* GaMo (R-3m, rhombohedral): r2SCAN-L calculated band-gap energy 0.00 eV
* Al8NbTi3 (Cm, monoclinic), +2% strain along the [010] axis, no transverse cell relaxation: MACE-MPA-0 (machine-learned potential) E(ε) − E(0) 3.573 meV/atom, uniaxial tensile stress (negative in compression) 3.535 GPa
* Pt3V2 (I4/mmm, tetragonal): r2SCAN E_form -0.60 eV atom⁻¹
* Cd6MgS8Zn (P-42m, tetragonal), at 2 GPa: HSE06 relative volume change -3.010 %
* NiPd2Si4 (R-3m, rhombohedral): PBEsol N(E) within ~0.2 eV of EF 0.333 states/eV per atom
* As5Ga2InY2 (I4mm, tetragonal): PBEsol N(E) within ~0.2 eV of EF 0.329 states/eV per atom
* GdOSi (C2/m, monoclinic): r2SCAN (remark: doubtful) conduction-band effective mass 0.32 m₀
* Sr2AuCuP2 (P-6m2): HSE06 (remark: without LO-TO splitting) highest-frequency Γ mode without LO–TO splitting 253 1/cm
* CoNiPdV (Pmmm, orthorhombic): HISS calculated band-gap energy 0.00 eV
* MnPd7 (R-3m): PBEsol elastic stiffness constant C33 313.7 GPa, elastic stiffness constant C44 56.26 GPa, highest spin moment of any atom 4.041 μB, Poisson's ratio (Voigt–Reuss–Hill average) 0.353, speed of sound (longitudinal, polycrystalline) 4.920 km/s, polycrystalline transverse sound velocity 2.343 km/s
* AlFSe (P-1, triclinic): optPBE-vdW bulk modulus K 25 GPa
* TiW7 (P4/mmm, tetragonal): MS-PBEl N(E) within ~0.2 eV of EF 0.378 states/eV per atom
* Al2C2Cr3Mo (P3m1, trigonal): TM E_form -0.17 eV atom⁻¹
* HgS2Te3Zn4 (R3m, rhombohedral), -1% (0001) biaxial strain: Stillinger-Weber (force field) average volume per atom 25.4 Å³ per atom
* 1T-NbSe2 (P-3m1, trigonal), +2.4% [1-100] uniaxial strain: GFN1-xTB (tight binding) average volume per atom 17.4 Å³ per atom; vs experiment: unstrained NbSe2 (P-6m2): volume 21.56 Å³/atom (diffraction)
* wolframite InO4Ta (P2/c, monoclinic): PBEsol hole effective mass mh* harmonically averaged over directions 1.980 m₀, median optical transition energy 7.224 eV
* AlN5Sc4 (R-3m, rhombohedral): r2SCAN+rVV10 (remark: doubtful: it includes the strain energy of another functional's geometry) E_form -2.09 eV atom⁻¹
* TiTaIrNi5 (Pmm2), -1% biaxial strain in the (010) plane: HSE12 calculated band-gap energy 0.00 eV
* Sn2SeTe, sheet, +1.2% biaxial strain in its plane: r2SCAN E(ε) − E(0) 1.997 meV/atom, mean in-plane 2D stress (positive = tensile) 1.037 N/m
* S2Se2VZr (P-3m1, trigonal), at 1 GPa: LDA calculated band-gap energy 0.00 eV
* Ag5Sc (C2/m, monoclinic), +2% (010) biaxial strain: PET-MAD-S 1.6 (machine-learned potential) average volume per atom 18.0 Å³ per atom
* C16H8N2 (P-1, triclinic), at 2 GPa: r2SCAN+D3(BJ) a 3.563 Å, b-axis length 8.019 Å, unit-cell edge length c 8.791 Å, ρ 1.610 g/cm³, average nearest-neighbor distance ⟨dNN⟩ 1.168 Å, shortest H–neighbor distance in the first coordination shell 1.079 Å; vs experiment: C16H8N2 (P-1): a = 3.798, b = 8.391, c = 9.099 Å (103 K, X-ray diffraction, on the paper's own axes)
* Mg3Cu2Zn (Cmmm): PET-OMAD-S (machine-learned potential) softest optical mode frequency at q = 0 (negative if unstable) 20.68 1/cm
* Ag2HfO6S (Fm-3m, cubic), at 10 GPa: HSE06 calculated Eg (direct) 4.633 eV, hole effective mass mh* harmonically averaged over directions 2.523 m₀